First-principles data

Compound, Symmetry, Case, Functional, Compression modulus [GPa], experiment
cubic lanthanum monoselenide, "Fm-3m, cubic", on the lattice of LaS, PET-OMAD-S (machine-learned potential), 112, unstrained LaSe (Fm-3m): bulk modulus = 74 GPa
cubic Ca3Cl3Sb, "Pm-3m, cubic", -, GGA-PBEsol, 35, -
cubic HfPtSi, "F-43m, cubic", -0.75% biaxial strain in the (111) plane, GGA-PBEsol, 181, -
trigonal B2GaP3, "P3m1, trigonal", -, GGA-PBEsol, 123, -
chalcopyrite silver indium sulfide, "I-42d, tetragonal", -, PET-OMAD-S (machine-learned potential), 61, bulk modulus = 54.1 GPa (chalcopyrite)
HfGeO4, Cmmm, -, GGA-PBEsol, 228, HfGeO4 (I41/a): bulk modulus = 242 GPa (high-pressure angle-dispersive powder X-ray diffraction)
rhombohedral CNNaO, "R3m, rhombohedral", +1% biaxial strain in the (11-20) plane, GGA-PBEsol, 25, -
orthorhombic CVW, "Pmn21, orthorhombic", -, PET-OMAD-S (machine-learned potential), 277, -
GeSi3, P3m1, -, GGA-PBEsol, 88, -
trigonal C3Hf2Ti, "P-3m1, trigonal", -, GGA-PBEsol, 251, -
hexagonal N2TaZr, "P-6m2, hexagonal", -, GGA-PBEsol, 309, -
hexagonal HfN4Nb2Ta, "P-6m2, hexagonal", -, PET-MAD-S 1.6 (machine-learned potential), 248, -
tetragonal N3NbTaTi, "I4mm, tetragonal", -, MACE-MPA-0 (machine-learned potential), 285, -
TaNb2, Fd-3m, -, GGA-PBEsol, 194, -
trigonal BGaP2, "P3m1, trigonal", -, LDA, 116, -
trigonal CHfNW, "P3m1, trigonal", -, MACE-MPA-0 (machine-learned potential), 213, -
cubic AsSb3Sn4, "Pm-3m, cubic", -, PET-OMAD-S (machine-learned potential), 58, -
cubic perovskite BRh3Y, -, -, GGA-PBEsol, 203, -
Pt, Fm-3m, -, r²SCAN, 273, "bulk modulus = 278.3 GPa (298 K, isothermal)"
chalcopyrite lithium indium telluride, -, -, PET-OMAD-S (machine-learned potential), 27, -
gold, -, -, GGA-PBEsol, 177, "bulk modulus = 173.2 GPa (fcc, 293 K)"
monoclinic As2Cd2Sr, "C2/m, monoclinic", -, PET-OMAD-S (machine-learned potential), 52, -
hexagonal B2Co3Lu, "P6/mmm, hexagonal", -, PET-OMAD-S (machine-learned potential), 218, -
trigonal Al2AsInP2, "P3m1, trigonal", -, PET-MAD-S 1.6 (machine-learned potential), 70, -